How well do first-principles methods describe Dy3Cu4Ge4 (Immm)?

### Volume
| source | value | notes |
|---|---|---|
| expt. | 17.48 Å³/atom | diffraction |
| PBE | 17.75 Å³/atom | calculated |
| r2SCAN | 17.34 Å³/atom | calculated |